Computed values

- MnRhPtZn [F-43m]: DFT (PBEsol) bulk modulus B_0 204 GPa
- Cd5Se4Te [R-3m]: HSE06 hybrid DFT calculated energy gap 0.00 eV [measured: CdSe0.8Te0.2 (alloy, P63mc): band gap = 1.56 eV (film, optical absorption)]
- Sr2CaWO6 [C2/m]: r2SCAN-L electron effective mass m* 1.06 m₀
- SrAl2C2 [P-3m1], (0001) biaxial strain, ε = -0.5%: r2SCAN meta-GGA mean atomic volume 14.0 A^3/atom
- HgBeZnTe3 [P3m1]: DFT-LDA calculated lowest direct band-gap energy E_dir 0.690 eV
- Sr3Sc2O6 [I4/mmm]: r2SCAN+D3(BJ)-ATM average ε_∞ 3.735, orientationally averaged refractive index in the long-wavelength limit 1.933, refractive index difference n_e − n_o -0.009
- Na2WO4 [I-42m]: GLLB-SC calculated energy gap 8.26 eV
- Co2Si [P-62m], lattice fixed to that of Pd2Si: BEEF-vdW net magnetic moment μ 0.71 μB/atom
- WRu3 [P63/mmc], on the lattice of TaRu3: r2SCAN meta-GGA lowest optical phonon frequency at Γ (imaginary shown as negative) 77.70 cm^-1
- BaMg2PtAu [I4mm]: HSE06 hybrid DFT mean density of states in a window of roughly ±0.2 eV centred on E_F 0.364 states/eV per atom
- ordered ZrI0.5Cl0.5Br2 [Pm]: r2SCAN+D3(BJ) heat of formation -1.78 eV/atom
- Sn3Se4TeS [Cm]: optB88-vdW heat of formation -0.31 eV/atom
- CdSnO3 [P21/m]: DFT-LDA calculated lowest direct band-gap energy E_dir 0.804 eV [measured: CdSnO3 (Pnma): band gap = 3.0 eV (powder)]
- cubic perovskite BaNbO3 [Pm-3m], at 15 GPa: HSEsol mean density of states in a window of roughly ±0.2 eV centred on E_F 0.162 states/eV per atom
- Rb2Cs2OBr2 [I4/mmm]: r2SCAN meta-GGA calculated energy gap 0.68 eV
- ordered Si0.5Ge0.25Sn0.25 [P3m1], (10-10) biaxial strain, ε = -2%: MGGAC mean density of states in a window of roughly ±0.2 eV centred on E_F 0.051 states/eV per atom
- Sr2SH2 [P-3m1]: AM05 directionally averaged hole effective mass (harmonic mean) 0.540 m₀
- Y2PtAg [P4/mmm]: HISS calculated energy gap 0.00 eV
- InBr2I [P63/mmc]: DFT (PBEsol) C44 -1.75 GPa
- Ba4CuPdO6 [C2/m]: DFT (PBEsol) mean density of states in a window of roughly ±0.4 eV centred on E_F 0.308 states/eV per atom, G_Hill 43.89 GPa, E_Hill 114.2 GPa, ν_H 0.301, polycrystalline longitudinal sound velocity 4.781 km/s, S-wave velocity of the polycrystalline material 2.553 km/s
- rock-salt NaBr [Fm-3m], at 3 GPa: HSE06@PBE calculated lowest direct band-gap energy E_dir 5.707 eV [measured: NaBr (Fm-3m) at ambient pressure: band gap = 7.1 eV]
- TiCu3 [I4/mmm], lattice fixed to that of TiAl3: r2SCAN meta-GGA (remark: without LO-TO splitting) ω_max(Γ) 189 cm^-1
- Sr2Au2ZnSi5 [Amm2]: MACE-MPA-0 (machine-learned potential) (remark: without LO-TO splitting) ω_max(Γ) 324 cm^-1
- HfMoPtS6 [P3m1]: DFT-LDA mean atomic volume 18.2 A^3/atom
- Mg2SiO4 [P-3m1], +3% biaxial strain in the (0001) plane, other dimensions held: r2SCAN+D3(BJ)-ATM static dielectric constant ε_0 9.7 [measured: unstrained Mg2SiO4 (forsterite, Pnma): static permittivity = 6.22 (298 K, at 1 MHz)]
- Ag3Sb11 [Cm]: r2SCAN+rVV10 electron effective mass m* 0.30 m₀
- TiIrGeSi [P4mm]: DFT (PBEsol) c-axis resistivity–mean free path product 12.73 10⁻¹⁶ Ω m²
- ordered LuTe0.5S0.5 [R3m]: r2SCAN meta-GGA heat of formation -1.74 eV/atom
- Y3Fe2Hg [P4/mmm]: HISS (remark: not the ground state; doubtful) G_Hill 36.14 GPa, E_Hill 91.17 GPa, C11 91.63 GPa, C12 51.74 GPa, C13 48.56 GPa, C33 92.24 GPa
- CGe2Si2 [R3m]: optB86b-vdW mean density of states in a window of roughly ±0.2 eV centred on E_F 0.136 states/eV per atom
- Ba2SrTi3O9 [P3m1]: MACE-MPA-0 (machine-learned potential) heat of formation -3.25 eV/atom
- GaBP2 [R3m]: DFT (PBEsol) S-wave velocity of the polycrystalline material 4.620 km/s, θ_D^el 608.0 K